First-principles data

## orthorhombic ZrRuAl (Cmcm)
MACE-MPA-0 (machine-learned potential) results
Hill shear modulus: 65.76 GPa
VRH Young's modulus: 171.0 GPa
ν (Hill average): 0.300
longitudinal wave velocity of the polycrystalline aggregate: 5.728 km s⁻¹
polycrystalline transverse sound velocity: 3.062 km s⁻¹
elastic-constant Debye temperature TD: 393.7 K

## tetragonal ordered In0.5Al0.5N (I-42d), -1.5% uniaxial strain along [001]
vdW-DF-cx results
average volume per atom: 13 A^3/atom

## CoC2N2S2 (C2/m), at 1 GPa
HSE06 results
max. atomic spin moment ms: 2.567 Bohr magnetons
measured: CoC2N2S2 (C2/m) at ambient pressure: ordered moment 3.018 μB (for Co, 1.5 K, powder neutron diffraction)

## tetragonal CsCaAs (P4/nmm)
BEEF-vdW results
remark: doubtful
harmonic average of the effective mass of holes over crystal directions: 1.410 mₑ